Simulation summary

gamma-MnO2 [C2/m] / DFT (PBEsol) (remark: not the ground state) / Hill shear modulus 84.98 GPa / Young's modulus (Voigt–Reuss–Hill average) 217.6 GPa / maximum site-projected spin moment 2.538 Bohr magnetons / ν (Hill average) 0.280 / isotropic aggregate VP 7.434 km/s / vt (polycrystal) 4.108 km/s [expt.: MnO2 (rutile, P42/mnm): ordered moment 2.34 μB (for Mn, neutron scattering)]
Mo2Co5Ir [Amm2] / SevenNet-l3i5 (machine-learned potential) / Hill shear modulus 80.06 GPa / Young's modulus (Voigt–Reuss–Hill average) 218.1 GPa / ν (Hill average) 0.362 / isotropic aggregate VP 5.679 km/s / vt (polycrystal) 2.640 km/s / Debye temperature ΘD from the average sound velocity 383.8 K